{"formula": "Sr3RuO6", "sg": "#148", "xc": "DFT (r2SCAN)", "volume [Å³ per atom]": 15.8}
{"formula": "silicon(IV) oxide", "sg": "#148", "xc": "DFT (r2SCAN)", "volume [Å³ per atom]": 17.9, "expt.": "SiO2 (P3221): volume 12.57 Å³/atom (diffraction)"}
{"formula": "KTaB2O6", "sg": "#31", "xc": "DFT (r2SCAN)", "volume [Å³ per atom]": 13.5}
{"formula": "CaCuF5", "sg": "#15", "xc": "DFT (r2SCAN)", "volume [Å³ per atom]": 13.8}
{"formula": "In4Sn3O12", "sg": "P-1", "xc": "DFT (r2SCAN)", "volume [Å³ per atom]": 12.2}
{"formula": "GePN3", "sg": "#4", "xc": "DFT (r2SCAN)", "volume [Å³ per atom]": 11.9}
{"formula": "D1a WNi4", "xc": "DFT (r2SCAN)", "volume [Å³ per atom]": 11.4, "expt.": "volume 11.67 Å³/atom (diffraction)"}
{"formula": "Sr2CoReO6", "sg": "#148", "xc": "r²SCAN+U", "volume [Å³ per atom]": 12.3, "expt.": "Sr2CoReO6 (I4/m): volume 12.30 Å³/atom (diffraction)"}
{"formula": "Rb2HgS2", "sg": "#57", "xc": "r²SCAN+rVV10", "volume [Å³ per atom]": 33.2}
{"formula": "Ca2Ag3TaO6", "sg": "#12", "xc": "DFT (r2SCAN)", "volume [Å³ per atom]": 15.3}
{"formula": "Al2TeSe2", "sg": "I41md", "xc": "r²SCAN+rVV10", "volume [Å³ per atom]": 28.2}
{"formula": "Ba2H3I", "sg": "#164", "xc": "DFT (r2SCAN)", "volume [Å³ per atom]": 23.8}